According to r²SCAN+rVV10, Ba2Na2OTe2 (space group I4/mmm, #139) has a net magnetic moment of 0.00 μB per atom.

According to DFT (r2SCAN), Fe3H6O14S2Tl (space group R-3m, #166) (remark: the magnetic order is undecided) has a net magnetic moment of 0.19 μB per atom.

At the DFT-PBE level, niobium manganese arsenide (NbMnAs) (space group P-62m, #189) shows a formation energy of -0.43 eV per atom.

At the DFT (r2SCAN) level, ZrCo2Zn intermetallic (space group Fm-3m, #225) shows a largest atomic moment of 1.30 μB, a magnetisation of 0.00 T, a size of the spin polarisation at Fermi level of 0.0 % and a lead of parallel spins over the best other order of -106 meV per magnetic atom.

At the r²SCAN+U level, radium cobalt oxide (Ra3CoO5) (space group I4/mcm, #140) shows a formation energy of -2.27 eV per atom.

According to hybrid DFT (HSE06), lithium yttrium sulfide (LiYS2) (space group Cm, #8) has a calculated band gap of 1.81 eV.

At the DFT (r2SCAN) level, CuLa2S5Sb (space group Ima2, #46) shows a volume of 21.7 Å³ per atom.

According to DFT (r2SCAN), copper indium fluoride (CuInF6) (space group R-3, #148) has a volume of 12.5 Å³ per atom.

At the DFT (r2SCAN) level, Gd4Ni3Os3Ga2 intermetallic (space group C2/m, #12) shows a volume of 17.1 Å³ per atom.

According to r²SCANh, Ra2LaTaO6 (space group P-3m1) has a calculated least direct gap of 4.52 eV, a density of 7.06 g/cm³ and an energy above competing phases of 242 meV/atom.

At the r²SCAN+U level, potassium sodium chromium oxide (KNaCr2O4) (space group R-3m, #166) shows a formation energy of -2.20 eV per atom.

At the DFT (r2SCAN) level, HgCdO2 (space group C2/m) shows a density of 8.88 g/cm³, an energy above competing phases of -17 meV/atom and a cohesive energy of 2.66 eV/atom.

According to DFT (r2SCAN), LiBa2NCl2 (space group R3m) has a formation energy of -1.71 eV per atom.

According to hybrid DFT (HSE06), CaTiN2 (space group I-42d) has a calculated least direct gap of 3.83 eV.

According to r²SCAN+rVV10, Zn4Si2O7(OH)2·H2O (space group Imm2) has a volume of 11.4 Å³ per atom. As measured, Zn4Si2O7(OH)2·H2O (Imm2) has a volume of 11.46 Å³/atom (70 K, diffraction).

According to DFT (r2SCAN), CuFe3O6 (space group R-3) has a largest atomic moment of 3.70 μB, a magnetisation of 0.36 T and a lead of parallel spins over the best other order of -214 meV per magnetic atom.

According to r²SCAN+U, cobalt tantalum oxide (CoTaO4) (space group I4_1md, #109) has a largest altermagnetic splitting of 0.38 eV, a mean altermagnetic splitting of 0.070 eV and a lead of the best altermagnetic order over the best other of 5.6 meV per magnetic atom.

According to r²SCAN+rVV10, strontium calcium silicide (SrCaSi) (space group F-43m, #216) has a formation energy of -0.49 eV per atom.

At the DFT (r2SCAN) level, CaCo5 intermetallic (space group P6/mmm, #191) shows a density of 6.60 g/cm³, an energy above competing phases of 81 meV/atom, a cohesive energy of 4.21 eV/atom and a states at Fermi level of 0.90 per eV per atom.

According to DFT-PBE, praseodymium iron silicide (PrFe4Si2) (space group Cmmm, #65) has a bulk modulus of 103 GPa.

According to DFT (r2SCAN), O4SiYb2 (space group Fddd, #70) has a volume of 13.3 Å³ per atom.

At the hybrid DFT (HSE06) level, indium nitride (InN3) (space group R-3m, #166) shows a calculated band gap of 2.01 eV.

According to DFT (r2SCAN), tungsten chromium boride (W3CrB2) (space group Fmm2, #42) has a formation energy of -0.23 eV per atom.

According to DFT-PBE, O3PbTe (space group P4_1, #76) has a volume of 18.4 Å³ per atom. Measurements on O3PbTe (C2/c) find a volume of 17.79 Å³/atom (diffraction).